Calculated properties

body-centered tetragonal ZnO by PBE+D4 (remark: without LO-TO splitting) => top optical phonon 563 cm⁻¹ [experiment: ZnO (P63mc): highest zone-centre phonon 551.7 cm⁻¹ (single crystal, 10 K, inelastic neutron scattering)]
ilmenite-type MnSnO₃ (R3̄, #148), shear strain of +2.25% between the [112̄0] and [0001] directions by WC (remark: not the ground state) => largest spin moment on one atom 4.304 μB